Simulation summary

Compound & Symmetry & Case & Method & Remark & Result & experimental value \\
\hline
ordered Sc$_{0.75}$Al$_{0.25}$N & Cmmm, No. 65 & neutral N vacancy (next to 1 Al and 5 Sc), 32 atoms per supercell & r²SCAN & - & theoretical maximum bandgap in the neighbourhood of the Fermi energy 0.332 eV; theoretical ε(lowest unoccupied) − ε(highest occupied) 0.000 eV & - \\
(100) In$_{3}$Cu$_{5}$O$_{4}$ surface & P2, No. 3 & 9.0 Å thick film & PW91 & - & electronic DOS in a window of about ±0.2 eV centered on the Fermi energy 0.072 states/eV per atom & - \\
Si6ON7 & Pm & far pair & HSEsol & - & theoretical maximum bandgap in the neighbourhood of the Fermi energy 2.884 eV; theoretical ε(lowest unoccupied) − ε(highest occupied) 2.884 eV & - \\
(11$\bar{2}$0) TaNbN surface & P3m1, No. 156 & 7.7 Å thick film & rev-vdW-DF2 & - & electron work function 3.93 eV & - \\
LaYSc2O6 & Cm & (010) surface, 3.4 Å film & PBEsol & - & E$_{vac}$ − E$_{VBM}$ 4.94 eV & - \\
Si$_{4}$GeC$_{3}$ & P$\bar{4}$3m, No. 215 & - & r²SCAN & doubtful: it includes the strain energy of another functional's geometry & mixing energy relative to SiGe and SiC in the F$\bar{4}$3m structure 429.7 meV/atom & - \\
θ-Al2O3 & C2/m & neutral Al vacancy (6-fold site), 30-atom cell & LDA & - & M$_{tot}$ per cell 2.999 μ_B; max. atomic spin moment m$_{s}$ 0.402 μ_B & - \\
TiCl$_{4}$ (titanium tetrachloride) & P2/c, No. 13 & - & PET-OMat-S+D3(BJ) (machine-learned potential) & - & K$_{0}$ 13 GPa & - \\
(111) L12 TaCo$_{3}$ surface & Pm$\bar{3}$m, No. 221 & 6.2 Å thick film & PBEsol & - & surface energy per unit area 3.13 J/m2 & - \\
PtNi2 & P21/m & (010) surface, 6.7 Å film & PBEsol & - & electronic DOS in a window of about ±0.2 eV centered on the Fermi energy 1.716 states/eV per atom; spin polarization around the Fermi energy -70.07 %; max. atomic spin moment m$_{s}$ 0.867 μ_B & - \\
TiGe2O6 & C2 & - & PBE & - & theoretical E$_{g}$ 4.03 eV & - \\
fluorite-type cobalt disilicide & - & substitutional Au on the Co site, site fraction 1/8 & PBEsol & - & electronic DOS in a window of about ±0.4 eV centered on the Fermi energy 0.274 states/eV per atom & - \\
MoAl$_{5}$ & P6$_{3}$22, No. 182 & neutral Al vacancy (site 3 of 3), 36 atoms per supercell & r²SCAN & - & average outward displacement of the defect's nearest neighbors -0.019 Å; maximum host-atom displacement Δr$_{max}$ 0.127 Å & - \\
NaLi$_{4}$ReO$_{6}$ & C2, No. 5 & - & PBEsol & - & mixing energy relative to Na$_{5}$ReO$_{6}$ and Li$_{5}$ReO$_{6}$ in the C2/m structure 21.53 meV/atom & - \\
PbCdHgZn$_{3}$Se$_{6}$ & Cm, No. 8 & - & PBE & doubtful & harmonic mean of the directional hole effective masses 1.252 m0 & - \\
LaSO & Cmce, No. 64 & - & PBEsol+D3(BJ) & doubtful: it includes the strain energy of another functional's geometry & ΔH$_{f}$ -2.81 eV atom⁻¹ & - \\
Na$_{2}$SeO$_{3}$ (sodium selenite) & P321, No. 150 & neutral Na vacancy (site 1 of 3), 36 atoms per supercell & vdW-DF-C09 & - & theoretical maximum bandgap in the neighbourhood of the Fermi energy 4.208 eV; theoretical ε(lowest unoccupied) − ε(highest occupied) 0.000 eV & - \\
ordered Si$_{0.5}$Ge$_{0.5}$ & I$\bar{4}$m2, No. 119 & neutral Si vacancy (next to 2 Ge and 2 Si), 30-atom supercell, Si-rich conditions & r²SCAN & - & formation enthalpy 3.55 eV & - \\
CaCuP & P63/mmc & (11-20) surface, 8.0 Å film & PBEsol & - & E$_{vac}$ − E$_{VBM}$ 3.67 eV & - \\
(11$\bar{2}$0) B$_{2}$NP surface & P3m1, No. 156 & 4.3 Å thick film & HSE06@PBE & - & theoretical lowest direct band-gap energy E$_{dir}$ 1.581 eV & - \\
YSc$_{2}$N$_{3}$ & I4/mmm, No. 139 & substitutional C on the N site (next to 5 Sc and 1 Y), site fraction 1/15 & HSE06 & doubtful: the run may have ended in a false, metastable or unconverged electronic or spin state & theoretical maximum bandgap in the neighbourhood of the Fermi energy 0.543 eV; theoretical ε(lowest unoccupied) − ε(highest occupied) 0.000 eV; M$_{tot}$ per cell 0.250 μ_B; max. atomic spin moment m$_{s}$ 0.092 μ_B & - \\
In$_{3}$GaTe$_{2}$Se$_{2}$ & P3m1, No. 156 & substitutional Cl on the Se site (next to 3 Ga), site fraction 1/8 & MACE-MPA-0 (machine-learned potential) & doubtful: it includes the strain energy of another functional's geometry & ΔE$_{sub}$ -0.43 eV & - \\
YOI (yttrium oxyiodide) & P4/nmm, No. 129 & - & PBE+D3(BJ) & - & a 3.915 Å; unit-cell parameter c 9.097 Å; density 5.523 g cm⁻³; mean NN distance 2.612 Å; mean interlayer distance 9.097 Å & a = 3.93 Å \\
Cu$_{3}$Al$_{5}$ & Pmm2, No. 25 & - & PBE & - & a 3.793 Å; lattice parameter b 5.604 Å; unit-cell parameter c 5.435 Å & - \\